Computed values

WC gives WMoO6 (P21/m) (+2% (001) biaxial strain) an electron effective mass of 0.68 m_e. SCAN predicts that TaNbCN (P3m1) (+2.4% uniaxial strain along [0001], other dimensions held) has a DOS within ~0.2 eV of EF of 0.518 states/eV per atom and a mean magnitude of the group velocity on the Fermi surface of 3.778 10⁵ m/s. PBEsol predicts that LiHfZr2 (Pmm2) has a unit-cell parameter a of 3.016 Å, a unit-cell parameter b of 5.033 Å, a lattice parameter c of 5.503 Å, a density of 7.312 g/cm³, a mean distance to the closest neighbouring atom of 3.016 Å and a shortest Hf nearest-neighbour distance of 3.016 Å. PBEsol gives CaZnO2 (P3m1) (-2% (0001) biaxial strain) an elastic strain energy of 8.721 meV atom⁻¹ and a mean in-plane stress (negative in compression) of -5.969 GPa. PBE+D3(BJ) gives CdHgCl2Br2 (P21/m) (uniaxially strained by -1.6% along [010]) a maximum distance from Cd to its first-shell neighbors of 2.788 Å and an average transverse strain of 0.548 %. LAK predicts that TaSiCSn (Pmm2) (at 5 GPa) has a calculated energy band gap of 0.0 eV. PBE+D3(BJ) predicts that BaLiTeF (P4/nmm) (remark: without LO-TO splitting) has a top zone-centre optical mode of 396 cm⁻¹. PET-OMat-S (machine-learned potential) predicts that BaSb2 (Cmmm) has a heat of formation of -0.6 eV atom⁻¹. PET-OMAD-S (machine-learned potential) predicts that Sn2GeSi (P3m1) (under biaxial strain of +1.5% in the (0001) plane, other dimensions fixed) has an elastic strain energy of 4.787 meV atom⁻¹ and a mean in-plane stress (negative in compression) of 1.756 GPa. PET-OMAD-S (machine-learned potential) gives beta-Sn3N4 (P63/m) a C11 of 152.4 GPa, a C12 of 108.2 GPa, a C13 of 68.73 GPa, a C33 of 238.1 GPa and a C44 of -7.91 GPa. PBEsol gives BaAg2SnSe4 (I222) (uniaxially strained by +1.5% along [001]) a V/N of 27 Å³ per atom. Experimentally, unstrained BaAg2SnSe4 (I222) has a volume of 27.81 Å³/atom (298 K, diffraction). PET-OMat-S (machine-learned potential) predicts that Cu3Mn (Pmmm) (+3% biaxial strain in the (001) plane) (remark: doubtful: it relaxed to a cell whose proportions differ from the given one's by over 8%) has an elastic strain energy of 11.08 meV atom⁻¹ and a mean in-plane stress (negative in compression) of 4.780 GPa. HSE06 predicts that an atomically thin sheet of MnBi2Te4 (biaxial in-plane strain ε = +0.8%) has a total magnetic moment per atom of 0.7 μ_B/atom. PBE predicts that nickel (Ni) (Im-3m) has a V/N of 11 Å³ per atom. Experiment gives Ni (Fm-3m) a volume of 10.94 Å³/atom (293 K, diffraction). MACE-MPA-0 (machine-learned potential) gives Mn4N (P-43m) (remark: without LO-TO splitting) a top zone-centre optical mode of 607 cm⁻¹. PBEsol predicts that TiBi2AlO6 (R-3) (under biaxial strain of +2.4% in the (0001) plane, other dimensions fixed) has a mean distance to the closest neighbouring atom of 2.061 Å, a shortest Ti nearest-neighbour distance of 2.049 Å and a maximum distance from Ti to its first-shell neighbors of 2.049 Å. MACE-MPA-0 (machine-learned potential) gives YIn2N3 (P-3m1) (remark: without LO-TO splitting) a top zone-centre optical mode of 493 cm⁻¹. WC gives a sheet of PbCl2 (remark: without LO-TO splitting) a top zone-centre optical mode of 186 cm⁻¹. PBEsol predicts that In3GaAl2N6 (P3m1) (-2.4% (11-20) biaxial strain) has a unit-cell parameter a of 3.283 Å, a lattice parameter c of 15.99 Å, a density of 6.006 g/cm³, a mean distance to the closest neighbouring atom of 1.955 Å, a shortest Ga nearest-neighbour distance of 1.902 Å and a maximum distance from Ga to its first-shell neighbors of 2.007 Å. PBE predicts that Y2Sc3InN6 (Cm) has a calculated min. direct gap of 0.915 eV. SevenNet-0+D3(BJ) (machine-learned potential) predicts that WMoSe4 (P-6m2) (+3.6% (0001) biaxial strain) (remark: without LO-TO splitting) has a top zone-centre optical mode of 326 cm⁻¹. PBE gives BaPbV2O6 (P-6m2) (at the lattice parameters of BaCaV2O6) a mean distance to the closest neighbouring atom of 2.114 Å and an average distance from the Pb site to its 12 nearest neighbors of 2.872 Å. PBE gives Cs4RuPtF12 (P-3m1) a heat of formation of -2.3 eV atom⁻¹. HSE03 gives In2AlAs3 (Imm2) (at the lattice parameters of In2GaAs3) a calculated min. direct gap of 0.978 eV.